Calculated properties

1. Cs2HfI6 (Fm-3m): HSE06@PBE calculated smallest direct gap 3.307 eV
2. GaBAs2 (#160), biaxially strained by -2.25% in the (0001) plane, cell otherwise fixed: LAK calculated smallest direct gap 0.891 eV
3. ScAlN2 (P4/nmm): r2SCAN calculated smallest direct gap 0.639 eV
4. low cristobalite (silica), under 3 GPa pressure: HSE06@PBE calculated smallest direct gap 7.702 eV; vs measured: SiO2 (P42/mnm) at ambient pressure: optical gap = 8.75 eV (single crystal, 290 K, optical absorption threshold)
5. LiF (Fm-3m), +1% biaxial strain in the (111) plane, other dimensions held: GW (G0W0 from PBE) calculated smallest direct gap 13.31 eV; vs measured: unstrained LiF (Fm-3m): band gap = 13.7 eV (single crystal, optical absorption)
6. O3-type sodium cobalt oxide, ε_biax = +0.5% in the (0001) plane: LDA calculated smallest direct gap 0.913 eV
7. CdZnSe2 (#115): PBE0 calculated smallest direct gap 2.286 eV; vs measured: CdZnSe2 (alloy, F-43m): band gap = 2.1 eV (experimental value quoted from Adachi's 2009 compilation)
8. aluminum arsenide, constrained to the AlP lattice: PBEsol calculated smallest direct gap 2.780 eV; vs measured: unstrained AlAs (F-43m): smallest direct gap = 3.1 eV
9. MgHgS2 (P-4m2), -3% uniaxial strain along [001], other dimensions held: PBE0 calculated smallest direct gap 2.948 eV
10. GeSi3 (#156), biaxially strained by -3% in the (0001) plane, cell otherwise fixed: HSE06@PBE calculated smallest direct gap 1.738 eV
11. 2H-LiNbS2, under 12 GPa pressure: PBE0@PBE calculated smallest direct gap 2.798 eV
12. BeZnS2 (#115): HSEsol calculated smallest direct gap 4.064 eV